Calculated properties

## InCr₃O₄Cl₄, nanosheet
GGA-PBE results
calculated electronic band gap: 1.20 eV

## hexagonal-diamond germanium, biaxially strained by -1.2% in the (0001) plane
GGA-PBEsol results
V/N: 22.5 Å³/atom
experimental value: unstrained Ge (Fd-3m): volume = 22.64 Å³/atom (298 K, diffraction)

## CoAuAg6In4 in Cm
PET-OMat-S (machine-learned potential) results
Hill shear modulus: 18.72 GPa
Young's modulus (Voigt–Reuss–Hill average): 51.93 GPa
νH: 0.387
longitudinal sound speed in the polycrystalline material: 3.181 km s⁻¹
transverse sound velocity vt of the polycrystalline aggregate: 1.367 km s⁻¹
θD from the mean sound velocity: 172.9 K

## tetragonal AgLiCaS₂ in I-4m2
GGA-PBEsol results
remark: without LO-TO splitting
highest-frequency Γ mode without LO–TO splitting: 388 cm^-1

## CdI2-type magnesium bromide, biaxially strained by -1% in the (0001) plane
PBE+D3(BJ) results
calculated electronic band gap: 4.52 eV
experimental value: unstrained MgBr2 (P-3m1): band gap = 8.2 eV

## In2PAs in P3m1, P3m1 order with 33% unlike pairs
GGA-PBE results
remark: doubtful: it includes the strain energy of another functional's geometry
relative energy taking the P3m1 atomic ordering with 17% unlike-species pairs as zero: 0.525 meV/atom

## cubic RuCu₂Al in Fm-3m
PET-OMat-S (machine-learned potential) results
V/N: 13.0 Å³/atom

## cubic LaCaAlTiO₆ in F-43m
SevenNet-0 (machine-learned potential) results
Hill shear modulus: 99.92 GPa
Young's modulus (Voigt–Reuss–Hill average): 253.6 GPa
elastic stiffness coefficient c11: 304.9 GPa
elastic stiffness coefficient c12: 122.0 GPa
elastic stiffness coefficient c44: 106.0 GPa
νH: 0.269

## tetragonal Tc₂Al in I4/mmm, -0.75% [001] uniaxial strain
r²SCAN results
V/N: 13.9 Å³/atom

## rhombohedral RuCoSi₄ in R-3m
GGA-PBE results
remark: doubtful: it includes the strain energy of another functional's geometry
formation enthalpy: -0.35 eV/atom

## tetragonal Cd₄SnS₃Te₂ in I4mm
PET-OMat-S (machine-learned potential) results
remark: without LO-TO splitting
highest-frequency Γ mode without LO–TO splitting: 283 cm^-1

## tetragonal hafnium silicate in I-4m2, +1.5% biaxial strain parallel to (001), zero out-of-plane strain
HSE06@PBE results
calculated electronic band gap: 5.92 eV
experimental value: unstrained HfSiO4 (amorphous): band gap = 6.0 eV

## rhombohedral CdTiP₂ in R3m
HSE06 results
calculated lowest direct bandgap: 1.658 eV

## SiO2 in P6222, -2% biaxial strain in the (10-10) plane
non-SCC DFTB (tight binding) results
V/N: 12.8 Å³/atom
experimental value: unstrained SiO2 (P6222): volume = 13.23 Å³/atom (diffraction)

## monoclinic Sn₃SiO₈ in P2/m
r²SCAN results
electron effective mass m*: 0.25 m_0

## HfZrTi2Si4 in Pm
GGA-PBE results
lattice constant a: 5.162 Å
lattice parameter b: 3.719 Å
c-axis length: 6.780 Å
ρ_calc: 6.097 g cm⁻³
mean nearest-neighbor separation: 2.544 Å
cell angle beta (conventional cell): 91.07 degrees

## hexagonal RhCo₃ in P-6m2
SCAN results
magnetic moment per atom: 1.53 Bohr magnetons per atom

## InAl2B3N6 in P-6m2
LDA results
density of states N(E) averaged over approximately EF ± 0.4 eV: 0.056 states/eV per atom

## triclinic CoZnO₂ in P1
HSE06 results
magnetic moment per atom: 0.00 Bohr magnetons per atom

## rhombohedral TaMoCSi in R3m, biaxially strained by +1.6% in the (0001) plane
PET-OMat-S (machine-learned potential) results
V/N: 13.8 Å³/atom

## orthorhombic BeSnCTe in I2₁2₁2₁
GGA-PBE results
remark: doubtful: it includes the strain energy of another functional's geometry
formation enthalpy: 0.48 eV/atom

## tetragonal CuAlSn₂P₄ in I-4
GGA-PBE results
calculated electronic band gap: 0.75 eV

## perovskite potassium zinc fluoride in Pm-3m, ε = +2% along [001], all other strain components zero
GGA-PBEsol results
low-frequency dielectric constant: 10.4
experimental value: unstrained KZnF3 (Pm-3m): static permittivity = 8.6 (single crystal, infrared reflectivity at room temperature)

## tetragonal Ca₂FeMoBi₄ in P-4m2, 4.5 GPa
GGA-PBEsol results
magnetic moment per atom: 0.31 Bohr magnetons per atom